DFT results

rev-vdW-DF2 run on HgSnS₂ (space group P4mm) (remark: doubtful) finished: N(E) within ~0.2 eV of EF = 0.203 states/eV per atom
WC run on full-Heusler Co₂FeAl (remark: doubtful) finished: N(E) within ~0.2 eV of EF = 0.273 states/eV per atom, spin polarization P close to the Fermi level = 58.23 %
SCAN run on FePd₃Cu₃Al (space group P-4m2) finished: N(E) within ~0.2 eV of EF = 0.519 states/eV per atom, spin polarization P close to the Fermi level = -55.02 %, maximum atom-resolved spin moment = 3.364 μ_B
PBEsol+SOC run on CuAl₃ (space group P4/mmm) finished: N(E) within ~0.2 eV of EF = 0.294 states/eV per atom, avg. Fermi velocity vF = 11.03 10⁵ m/s
DFT (PBEsol) run on CaCu₅ (space group P6/mmm) finished: N(E) within ~0.2 eV of EF = 0.407 states/eV per atom, melting temperature = 1266 K [experiment: melting point 1223 K]
r2SCAN meta-GGA run on elemental sulfur (space group Pm-3m) finished: N(E) within ~0.2 eV of EF = 0.440 states/eV per atom, stiffness matrix element C44 = 13.37 GPa
DFT-LDA run on TiW3 (space group P2/m), +1.5% uniaxial strain along [001], other dimensions held finished: N(E) within ~0.2 eV of EF = 0.872 states/eV per atom, E(ε) − E(0) = 3.886 meV/atom, uniaxial normal stress (compression negative) = 5.807 GPa
DFT (PBEsol) run on Ta₃W₃N₄ (space group P4mm), +1.5% [001] uniaxial strain finished: N(E) within ~0.2 eV of EF = 0.272 states/eV per atom, E(ε) − E(0) = 3.468 meV/atom, uniaxial normal stress (compression negative) = 6.827 GPa
DFT-LDA run on CaZrSb₂ (space group R-3m), in the unit cell of CaZrBi₂ finished: N(E) within ~0.2 eV of EF = 0.253 states/eV per atom, avg. Fermi velocity vF = 5.818 10⁵ m/s
DFT (PBEsol) run on GdMnPb (space group P6₃/mmc) (remark: not the ground state) finished: N(E) within ~0.2 eV of EF = 1.559 states/eV per atom, spin polarization P close to the Fermi level = -52.62 %, maximum atom-resolved spin moment = 6.846 μ_B
DFT (PBE) run on ZrTiSi4 (space group F222), +2.4% biaxial strain in the (001) plane, other dimensions held finished: N(E) within ~0.2 eV of EF = 0.377 states/eV per atom, average in-plane normal stress (+ tensile, − compressive) = 6.561 GPa
DFT (PBEsol) run on MnRuAs (space group P-62m), at 3 GPa finished: N(E) within ~0.2 eV of EF = 0.536 states/eV per atom, spin polarization P close to the Fermi level = -26.55 %, maximum atom-resolved spin moment = 3.487 μ_B